1. ordered In0.5Ga0.5P0.5As0.5 (space group Pmm2), +0.5% equibiaxial strain in (100): PW91 calculated Eg 0.00 eV
2. rock-salt tungsten monocarbide, -1.5% equibiaxial strain in (110): r2SCAN+D3(BJ)-ATM+SOC calculated Eg 0.00 eV; vs lab value: unstrained WC (cubic, Fm-3m): band gap = 0 eV (a metal, no gap)
3. RuCoSi4 (space group R-3m), P = 16 GPa: LAK calculated Eg 0.00 eV
4. TaVS5 (space group Pm), at 1 GPa: DFT-PBE calculated Eg 0.00 eV
5. rock-salt baria: GW (G0W0@PBE) calculated Eg 3.29 eV; vs lab value: band gap = 3.98 eV (NaCl structure, 2 K, direct, at X)
6. NbMoTiVSi4 (space group Pmm2), +2.4% biaxial strain in (010), no Poisson relaxation: DFT-PBEsol calculated Eg 0.00 eV
7. rhombohedral lanthanum iron oxide: DFT-PBEsol (remark: doubtful) calculated Eg 0.44 eV
8. Ba2RuNbO6 (space group P4/mmm), ε = +3% along [110], all other strain components zero: DFT (LDA) calculated Eg 0.00 eV
9. 2H-carborundum, +1.2% equibiaxial strain in (10-10): PBE0@PBE calculated Eg 3.73 eV; vs lab value: unstrained SiC (2H, P63mc): band gap = 3.2 eV
10. ZrSi5C6 (space group P3m1): HSE03 calculated Eg 1.38 eV
11. Sr2HfSnO6 (space group I4/m), -1.5% equibiaxial strain in (001): HSE06@PBE calculated Eg 6.21 eV
12. boron nitride (BN), freestanding sheet, in-plane strain: +2%, biaxial: DFT-HSE06 calculated Eg 5.69 eV
13. zirconium(IV) oxide (ZrO2) (space group P4_2/nmc), ε = +3% along [001], all other strain components zero: GW (G0W0@PBE) calculated Eg 5.65 eV; vs lab value: unstrained ZrO2 (tetragonal, P42/nmc): band gap = 5.8 eV
14. BiSbS3, freestanding sheet: HSE06@PBE calculated Eg 1.30 eV
15. WMoTe4 (space group Cm), at 3 GPa: PBE+D3(BJ) calculated Eg 0.51 eV
16. ordered Mg0.4Zn0.6O (space group Imm2): DFT-HSE06 calculated Eg 3.13 eV; vs lab value: Mg0.4Zn0.6O (alloy, wurtzite, P63mc): optical gap = 4.35 eV (film, 298 K, approximate, excitonic absorption edge, barrier layers, optical transmittance)
17. zinc-blende CdSe (space group F-43m), +3% uniaxial strain along [001], other dimensions held: B3LYP calculated Eg 1.44 eV; vs lab value: unstrained CdSe (zincblende, F-43m): band gap = 1.67 eV
18. Pt2Mo-type VNi2 (space group Immm), at 1.5 GPa: DFT-PBE calculated Eg 0.00 eV
19. Fe2CoPd2Ni3 (space group C2/m), +1.6% biaxial strain in the (010) plane: rev-vdW-DF2 calculated Eg 0.00 eV
20. PbSn4Te5 (space group I4/mmm): DFT-r2SCAN calculated Eg 0.31 eV
21. Fe3Sn2 (space group R-3m): DFT-PBEsol calculated Eg 0.00 eV
22. zinc metavanadate (ZnV2O6) (space group C2), P = 5 GPa: HSE06+D3(BJ) calculated Eg 3.52 eV; vs lab value: ZnV2O6 (C2): optical gap = 2.09 eV (from a Tauc plot for an indirect gap, at an unstated temperature, by diffuse reflectance, on a powder)
23. BaAl2ZrO6 (space group R32): AM05 calculated Eg 3.05 eV
24. Ge2Sb2SeTe4 (space group Cm): DFT-r2SCAN (remark: doubtful: the gap is so narrow that the bands may be crossed or inverted) calculated Eg 0.05 eV; vs lab value: Ge2Sb2SeTe4 (alloy, R-3m): band gap = 0.59 eV (film, FTIR reflectance and ellipsometry)
25. Cd4SSe2Te (space group Cm), -2% uniaxial strain along [010]: AM05 calculated Eg 0.39 eV
26. C14 zirconium dialuminide (space group P6_3/mmc), P = 4.5 GPa: DFT-r2SCAN calculated Eg 0.00 eV; vs lab value: ZrAl2 (P63/mmc) at ambient pressure: band gap = 0 eV (a metal, no gap)
27. Sr3HfMn2O9 (space group P4mm), -0.75% equibiaxial strain in (001): DFT-HSE06 calculated Eg 0.00 eV
28. ordered ThPSe0.5S0.5 (space group P2_1/m): LAK calculated Eg 0.00 eV
29. ordered GaTe0.5Se0.5 (space group P-6m2), P = 1 GPa: DFT-HSE06 calculated Eg 0.92 eV; vs lab value: GaTe0.5Se0.5 (alloy, monoclinic, C2/m): band gap = 1.8 eV (nanostructure, photoluminescence)
30. hafnium monosilicide (HfSi) (space group P6_3/mmc): DFT (LDA) calculated Eg 0.00 eV
31. PtHg4 (space group Im-3m): RPBE calculated Eg 0.00 eV
32. CdVBiO6 (space group P-1): DFT-r2SCAN calculated Eg 1.16 eV